Computed values

| Formula | Symmetry | Case | Functional | Remark | Result | expt. |
|---|---|---|---|---|---|---|
| 4H-carborundum | - | started as P63mc (form 1) | DFT (PBE) | - | volume 10.5 Å3/atom | SiC (R3m): volume = 10.33 Å³/atom (diffraction) |
| La2NiAlO6 | P4/mmm | - | DFT (PBE) | doubtful | maximum site-projected spin moment 0.344 μB | - |
| body-centered cubic columbium | - | - | TPSS | - | compression modulus 179 GPa | bulk modulus = 170 GPa |
| HfNbAlC | P3m1 | - | SevenNet-l3i5 (machine-learned potential) | - | compression modulus 149 GPa | - |
| BaNi2Al9 | P6/mmm | - | DFT (PBE) | - | magnetic moment 0.00 μ_B/atom | - |
| TlGaBi2 | P4/mmm | at 3 GPa | LAK | doubtful | near-Fermi-level density of states (DOS, window half-width ≈ 0.2 eV) 0.416 states/eV per atom | - |
| 2H-MoTe2 | P63/mmc | - | r2SCAN+rVV10 | - | computed smallest direct gap 1.085 eV | smallest direct gap = 1.03 eV (room-temperature photoluminescence) |
| RbGeBrI2 | Cm | +2.4% uniaxial strain along [001] | PBE+D3(BJ) | - | mh* (harmonic average over directions) 0.147 m_0 | - |